* ordered Bi<sub>2</sub>PSe<sub>1.5</sub>S<sub>0.5</sub> (Cm, #8): PBEsol mean atomic volume 25.5 Å³ per atom
* zirconium disilicide (ZrSi<sub>2</sub>) (Cmcm, #63), -3% isotropic strain within the (001) plane: r2SCAN+rVV10 mean density of states in a window of roughly ±0.2 eV centred on E<sub>F</sub> 0.180 states/eV per atom, total energy per atom referenced to zero strain 25.88 meV/atom, half-trace of the in-plane stress tensor (compression negative) -8.666 GPa
* Nb<sub>2</sub>S<sub>5</sub> (C2/m, #12): PBEsol (remark: without LO-TO splitting) highest optical phonon frequency at Γ 509 1/cm
* CuRu<sub>5</sub> (P-6m2, #187): MACE-MPA-0 (machine-learned potential) mean atomic volume 13.7 Å³ per atom
* B<sub>7</sub>NP<sub>6</sub> (R3, #146): r2SCAN ΔE<sub>f</sub> -0.43 eV/atom
* Cu<sub>2</sub>NiSn<sub>2</sub> (P-6m2, #187), same cell size and shape as PdCu<sub>2</sub>Sn<sub>2</sub>: r2SCAN+rVV10 mean density of states in a window of roughly ±0.2 eV centred on E<sub>F</sub> 0.301 states/eV per atom
* spinel nickel orthogermanate, under an applied pressure of 4 GPa: HSE12s net spin moment 0.57 μB per atom
* LaPSSr (R3m, #160): HISS+SOC calculated energy band gap 1.75 eV
* MoReS<sub>6</sub>Ti (P3m1, #156): r2SCAN+D3(BJ) mean density of states in a window of roughly ±0.2 eV centred on E<sub>F</sub> 0.357 states/eV per atom, maximum local spin moment 0.380 μB
* Cu<sub>4</sub>Ga<sub>2</sub>Ti<sub>3</sub> (P-62m, #189): r2SCAN+SOC ΔE<sub>f</sub> -0.27 eV/atom
* Sr2Mg2PdPtSi4 (C222), +0.75% biaxial strain in the (100) plane: PBEsol lowest zone-center optical phonon frequency (negative if imaginary) 84.26 1/cm
* BiSe<sub>3</sub>Sn (R-3, #148): r2SCAN+rVV10 (remark: doubtful: it includes the strain energy of another functional's geometry) ΔE<sub>f</sub> -0.37 eV/atom
* calcium zinc oxysulfide (CaZnOS) (P6<sub>3</sub>mc, #186), +1.5% strain along the [11-20] axis, no transverse cell relaxation: PBEsol total energy per atom referenced to zero strain 1.577 meV/atom, uniaxial stress (+ tensile, − compressive) 1.965 GPa
* ScZrRuCo (P4mm), -2.4% biaxial strain in the (100) plane: HSE06 (remark: without LO-TO splitting) highest optical phonon frequency at Γ 341 1/cm
* Na2TlInBr4 (P2/m): PBEsol (remark: doubtful) electron effective mass m* 0.54 m₀
* IrMoSr (P4/nmm, #129): r2SCAN ρλ product along [001] 87.05 10⁻¹⁶ Ω m²
* La2CuAgPt4Zn4 (P2/m): r2SCAN ΔE<sub>f</sub> -0.70 eV/atom
* barium gallate (BaGa<sub>2</sub>O<sub>4</sub>) (Ama2, #40): r2SCAN+D4 ΔE<sub>f</sub> -2.47 eV/atom
* TaV (P4/nmm), 4 + 4 superlattice: r2SCAN (remark: doubtful) phonon resistivity ρ<sub>ph</sub> perpendicular to c at room temperature 24.69 μΩ cm, c-axis resistivity due to electron-phonon scattering at room temperature 42.70 μΩ cm, λ<sub>ep</sub> 1.179, conduction-electron mean free path at room temperature 2.296 nm [expt.: Ta0.5V0.5 (alloy, Im-3m): electron–phonon coupling constant 0.558 (by McMillan's formula, McMillan formula)]
* Cu<sub>2</sub>MnS<sub>4</sub>Zr (Fmm2, #42): BEEF-vdW electron effective mass m* 1.33 m₀
* β-HgS (F-43m), -0.5% uniaxial strain along [001]: SCAN mean atomic volume 25.8 Å³ per atom [expt.: unstrained HgS (F-43m): volume 25.05 Å³/atom (diffraction)]
* Ge<sub>2</sub>LaPdSi (I4mm, #107): r2SCAN lattice parameter a 4.480 Å, c 9.752 Å, theoretical density 7.105 g/cm3, mean nearest-neighbour distance 2.609 Å, minimum distance from Ge to its nearest neighbors 2.517 Å, maximum distance from Ge to its first-shell neighbors 2.613 Å
* ordered AgI<sub>0.25</sub>Cl<sub>0.75</sub> (Pm-3m, #221): PBEsol mean atomic volume 22.1 Å³ per atom
* NaRhS2 (P-3m1), +1% uniaxial strain along [11-20]: r2SCAN+D3(BJ)-ATM (remark: without LO-TO splitting) highest optical phonon frequency at Γ 329 1/cm